Computed values

crystal	space group	case	experimental value	theory	result
CsPt2S3	R-3m	-	-	HSEsol	computed energy gap 2.24 eV
Li2AuCl3	C222	-	-	HSE06	net magnetization 0.00 μB/atom
Br4CuNa	No. 2	-	-	r2SCAN+rVV10	E_form -0.73 eV/atom
Al2MgTe4	No. 111	-	-	an optimally tuned hybrid with spin-orbit coupling	computed energy gap 2.66 eV
NaSbSr	No. 62	-	-	HSE06	computed smallest valence-to-conduction band separation at the same k-point 1.75 eV
Ca2GaPt3	No. 166	-	-	r²SCAN	E_form -1.05 eV/atom
Cl2Na2O5Tl10	No. 10	-	-	r2SCAN+rVV10	bulk modulus B 26 GPa
Ag4AuSbTe4	Cc	-	-	r2SCAN+rVV10	E_form -0.04 eV/atom
Y3HgN	Pm-3m	-	-	r²SCAN	E_form -1.09 eV/atom
Cs2S4Zn3	No. 72	-	-	r2SCAN+rVV10	volume 25.1 Å^3/atom
CsMnTe3Y	No. 63	-	-	r2SCAN+rVV10	net magnetization 0.00 μB/atom
HgHo3	No. 62	-	-	r²SCAN	volume 28.9 Å^3/atom
C2KO6Ru	No. 148	-	-	r²SCAN	volume 12.3 Å^3/atom
CuSe4V2	No. 227	-	-	GGA-PBE	volume 20.3 Å^3/atom
FeNi5	No. 155	-	-	r²SCAN	highest magnetic moment on any atom 3.08 μ_B; saturation magnetization 1.16 T; absolute spin polarisation at the Fermi level 68 %; energy advantage of parallel spin alignment over the best alternative arrangement 75 meV per magnetic atom
K2PtSe6	No. 15	non-spin-polarized	-	r2SCAN+rVV10	volume 29.8 Å^3/atom
EuMoO4	I41/a	-	-	GGA-PBE	net magnetization 1.17 μB/atom
GdPt2Sn	P63/mmc	-	-	r²SCAN	E_form -1.03 eV/atom
O5Si2Sr	No. 15	-	-	GGA-PBE	volume 11.0 Å^3/atom
LaLiSb	No. 216	-	-	r²SCAN	E_form -0.87 eV/atom
BaF4Zn	No. 36	-	volume = 14.79 Å³/atom (50 K, diffraction)	GGA-PBE	volume 15.7 Å^3/atom
CuH6O6Sr2	No. 14	-	volume = 9.61 Å³/atom (296 K, diffraction)	r2SCAN+rVV10	volume 9.3 Å^3/atom
CCaO3	No. 76	-	-	r²SCAN	net magnetization 0.00 μB/atom
F6Li2RbY	No. 51	-	-	r²SCAN	net magnetization 0.00 μB/atom
Na3O7W2	No. 139	-	-	r2SCAN+U	E_form -2.15 eV/atom
F6Rb2Zr	No. 225	-	-	r²SCAN	net magnetization 0.00 μB/atom
BaO3Ti	No. 36	-	BaO3Ti (perovskite, P4mm): density = 6 g/cm³ (approximate)	r²SCAN	calculated density 5.66 g/cm³; E_compound − E_competing phases 30 meV atom⁻¹; cohesive energy per atom 6.43 eV/atom
HgNa3	No. 225	-	HgNa3 (phase not stated): formation enthalpy = -11.1 kcal/mol, or -0.12 eV/atom	r²SCAN	E_form -0.13 eV/atom
Al2Mg2N5Sb	No. 1	-	-	r2SCAN+rVV10	volume 12.1 Å^3/atom
SbTc	No. 194	-	-	r²SCAN	calculated density 9.12 g/cm³; cohesive energy per atom 4.31 eV/atom; total DOS at the Fermi energy 0.65 per eV per atom
Nb2Ir2GaSb	I-42d	-	-	HSE06	computed energy gap 0.97 eV
B2FKO3	No. 143	-	-	r²SCAN	net magnetization 0.00 μB/atom